Simulation summary

- Os1 S1 Sb1 (P21/c): DFT-PBEsol lattice parameter a 6.212 angstrom, unit-cell edge length b 6.133 angstrom, unit-cell parameter c 6.220 angstrom, crystallographic density Dx 10.38 g/cm³, average nearest-neighbor distance 2.420 angstrom, conventional-cell β 111.6 degrees; vs experiment: density = 10.35 g/cm³ (arsenopyrite type, 298 K, X-ray density)
- Cu1 H12 N2 O6 Sn1 (P-1): SevenNet-0+D3(BJ) (machine-learned potential) ΔHf -0.93 eV/atom
- hafnium vanadium nitride HfV2N3 (I4/mmm), in the HfTi2N3 lattice: DFT-PBEsol average nearest-neighbor distance 2.029 angstrom, mean distance d_avg of the 6 nearest atoms from the V site 2.164 angstrom
- titanium niobium nitride TiNbN2 (P4/mmm), +4.5% shear deformation between [110] and [001]: rSCAN electronic DOS in a window of about ±0.2 eV centered on the Fermi energy 0.452 states/eV per atom, average band velocity magnitude at EF 7.769 10⁵ m/s
- wurtzite cadmium monosulfide (P63mc), biaxial ε∥ = -0.75%, (0001) plane: Stillinger-Weber (force field) cell volume per atom 24.6 A^3/atom; vs experiment: unstrained CdS (P63mc): volume = 25.12 Å³/atom (diffraction)
- K2 La2 O10 Si3 (I4/mmm): DFT-PBEsol K0 122 GPa
- indium aluminum sulfide InAlS3 (Cm), uniaxial strain ε = -3% along [010]: PBE+D3(BJ) me* 0.40 m_e
- CaCoO2 (P4/mmm), +2% uniaxial strain along [100], other dimensions held: PET-OMat-S (machine-learned potential) strain energy 3.150 meV atom⁻¹, uniaxial stress (+ tensile, − compressive) 3.942 GPa